Computed values

Experimentally, SbFeO2F2 (C2/c) has a volume of 13.15 Å³/atom (293 K, diffraction). Within r²SCAN, SbFeO₂F₂ [C2/c, No. 15] is found to have a mean atomic volume of 13.1 A^3/atom.
Within PBEsol, AgBeN [P21/c] is found to have a mass density of 6.323 g/cm3, an average nearest-neighbor distance ⟨d_NN⟩ of 1.829 Å, a lattice parameter along the a axis of 4.832 Å, a lattice parameter b of 5.196 Å, a lattice parameter c of 5.538 Å and an interaxial angle β in the conventional cell of 98.62 degrees.
Within PBE, LaAgTa₂O₇ [I4̄m2, No. 119] is found to have an E_form of -2.63 eV atom⁻¹.
La₂BiAlO₆ [P4/mmm, No. 123] was studied in rSCAN (remark: doubtful), where its near-Fermi-level density of states (DOS, window half-width ≈ 0.2 eV) equals 0.415 states/eV per atom.